Calculated properties

r2SCANh gives HFeO2 in P-1 a calculated energy gap of 2.50 eV. Experimentally, Mo0.25W0.75S2 (alloy, P63/mmc) has an optical gap of 1.9 eV (1 layer, reflectance contrast at room temperature). PBE+D3(BJ) gives W3MoS8 in P-6m2 (-1.2% axial strain in the [0001] direction) a calculated energy gap of 0.75 eV. DFT (PBE) gives V6GaSi in Pm-3 (under biaxial strain of -4.5% in the (001) plane, other dimensions fixed) a calculated energy gap of 0.00 eV. rSCAN gives Al5P3As2 in I-4m2 a calculated energy gap of 1.76 eV. In the lab, unstrained GeTe (R3m) shows an optical gap of 0.8 eV (crystalline, approximate absorption edge, probably Burstein-shifted above the true gap). DFT (r2SCAN) predicts that alpha-germanium telluride (ε_biax = -2.4% in the (10-10) plane) has a calculated energy gap of 0.51 eV. In experiments on WSSe (R3m), the optical gap is 1.84 eV (film, 1 layer, photoluminescence band centre). GW (G₀W₀@PBE) gives WSSe in R3m a calculated energy gap of 1.23 eV. DFT (r2SCAN) predicts that PbSnTe2 in P4/mmm (+1.6% axial strain in the [001] direction) has a calculated energy gap of 0.25 eV. In the lab, unstrained InS (Pnnm) shows a band gap of 1.9 eV (single crystal, 300 K, optical measurements). DFT (r2SCAN) gives indium monosulfide in I4/mcm (+1.5% axial strain in the [001] direction) a calculated energy gap of 0.57 eV. PBE0@PBE predicts that a sheet of AlCl3 has a calculated energy gap of 7.88 eV. DFT (PBE) predicts that RuPt2NiSi2 in R-3m (on the lattice of CoPt2NiSi2) has a calculated energy gap of 0.00 eV. Measurements on AlP (F-43m) find a band gap of 2.45 eV (300 K, indirect absorption edge). GW (G₀W₀@PBE) gives B3 aluminum phosphide a calculated energy gap of 2.39 eV. DFT (r2SCAN) gives delta-Al3Ni2 a calculated energy gap of 0.00 eV.